Computed values

We ran GFN1-xTB (tight binding) on ordered Al<sub>0.25</sub>Ga<sub>0.75</sub>P<sub>0.75</sub>As<sub>0.25</sub> (Amm2) and found that its atomic volume is 22.4 A^3/atom.
When L11 NiCu is calculated with EAM (force field), the atomic volume is 11.3 A^3/atom.
When anatase TiO<sub>2</sub> is calculated with PBEsol+U, the atomic volume is 11.6 A^3/atom. As measured, it has a volume of 11.37 Å³/atom (298 K, diffraction).
When A-type Y<sub>2</sub>O<sub>3</sub> is calculated with MACE-MPA-0 (machine-learned potential), the atomic volume is 13.9 A^3/atom. As measured, Y2O3 (Ia-3) has a volume of 14.81 Å³/atom (diffraction).
We ran SevenNet-l3i5 (machine-learned potential) on PtCoOSe (R3m) and found that its atomic volume is 14.2 A^3/atom.
When Sc9B3InSn2 (P-3m1) is calculated with GGA-PBEsol, the atomic volume is 19.6 A^3/atom.
We ran GGA-PBEsol on ScAl2In3N6 (C2/m) and found that its atomic volume is 10.9 A^3/atom.
We ran GGA-PBEsol on Cs<sub>3</sub>GaCl<sub>6</sub> (Fm-3m) and found that its atomic volume is 33.8 A^3/atom.
When InGaAlSb<sub>3</sub> (Imm2) is calculated with MACE-MPA-0 (machine-learned potential), the atomic volume is 31.8 A^3/atom.
We ran GGA-PBEsol on ordered Cd<sub>0.25</sub>Zn<sub>0.75</sub>O (P3m1) and found that its atomic volume is 12.7 A^3/atom.
We ran CHGNet 0.3.0 (machine-learned potential) on cubic perovskite SrFeO<sub>3</sub> and found that its atomic volume is 12.0 A^3/atom.
We ran SevenNet-l3i5 (machine-learned potential) on ordered Cd<sub>0.4</sub>Zn<sub>0.6</sub>S<sub>0.6</sub>Te<sub>0.4</sub> (R3m) and found that its atomic volume is 26.3 A^3/atom.
We ran r2SCAN+rVV10 on L1₀-ordered AgAu and found that its atomic volume is 17.1 A^3/atom.
We ran GGA-PBE on ordered SnSe<sub>1.75</sub>S<sub>0.25</sub> (R3m) and found that its atomic volume is 27.7 A^3/atom.
We ran GGA-PBE on KYC<sub>4</sub> (C2/m) and found that its atomic volume is 18.3 A^3/atom.
We ran PET-MAD-S 1.6 (machine-learned potential) on TlPbI<sub>3</sub> (Cmcm) and found that its atomic volume is 42.2 A^3/atom. As measured, TlPbI3 (Cmcm) has a volume of 40.81 Å³/atom (diffraction).
When ordered SnS<sub>1.5</sub>Se<sub>0.5</sub> (C2/m) is calculated with r2SCAN+D3(BJ), the atomic volume is 23.9 A^3/atom.
When β-Sn (I4<sub>1</sub>/amd) is calculated with GGA-PBE, the atomic volume is 28.2 A^3/atom. Experimentally, it has a volume of 27.05 Å³/atom (diffraction).
We ran SevenNet-0+D3(BJ) (machine-learned potential) on NaSbSeTe (Pmn2<sub>1</sub>) (remark: doubtful) and found that its atomic volume is 28.1 A^3/atom.
When chalcopyrite GaP<sub>0.5</sub>As<sub>0.5</sub> is calculated with GFN1-xTB (tight binding), the atomic volume is 23.2 A^3/atom.
We ran GGA-PBEsol on HfZr<sub>5</sub>N<sub>6</sub>O<sub>3</sub> (Cm) and found that its atomic volume is 11.9 A^3/atom.
When KRbSn2O3 (R-3m) is calculated with LDA, the atomic volume is 20.8 A^3/atom.
We ran PET-OMAD-S (machine-learned potential) on ordered CdSe<sub>0.5</sub>Te<sub>0.25</sub>S<sub>0.25</sub> (Pm) and found that its atomic volume is 28.7 A^3/atom.
We ran GGA-PBE on orthorhombic tridymite (SiO<sub>2</sub>) (C222<sub>1</sub>) and found that its atomic volume is 15.7 A^3/atom. When it is measured, the volume is 15.08 Å³/atom (diffraction).
When Fe<sub>4</sub>Co<sub>3</sub>NiAl<sub>8</sub> (Pm-3m) is calculated with PET-OMat-S (machine-learned potential), the atomic volume is 11.7 A^3/atom.
We ran r²SCAN on SnGe<sub>4</sub>CSi<sub>14</sub> (P1) and found that its atomic volume is 19.9 A^3/atom.
When zinc-blende AlP (F-43m) is calculated with GGA-PBEsol, the atomic volume is 20.4 A^3/atom.
We ran MACE-MPA-0 (machine-learned potential) on GaBNP (P3m1) and found that its atomic volume is 12.2 A^3/atom.
When YInSi<sub>2</sub>O<sub>7</sub> (C2) is calculated with GGA-PBE, the atomic volume is 12.8 A^3/atom.
When CdHgBe2S4 (P3m1) is calculated with PET-OMat-S+D3(BJ) (machine-learned potential), the atomic volume is 19.3 A^3/atom.
When ordered In<sub>0.4</sub>Ga<sub>0.6</sub>As (Cm) is calculated with MACE-MPA-0+D3(BJ) (machine-learned potential), the atomic volume is 25.2 A^3/atom.
We ran SevenNet-l3i5 (machine-learned potential) on HgZn7Se7S (Pm) and found that its atomic volume is 24.1 A^3/atom.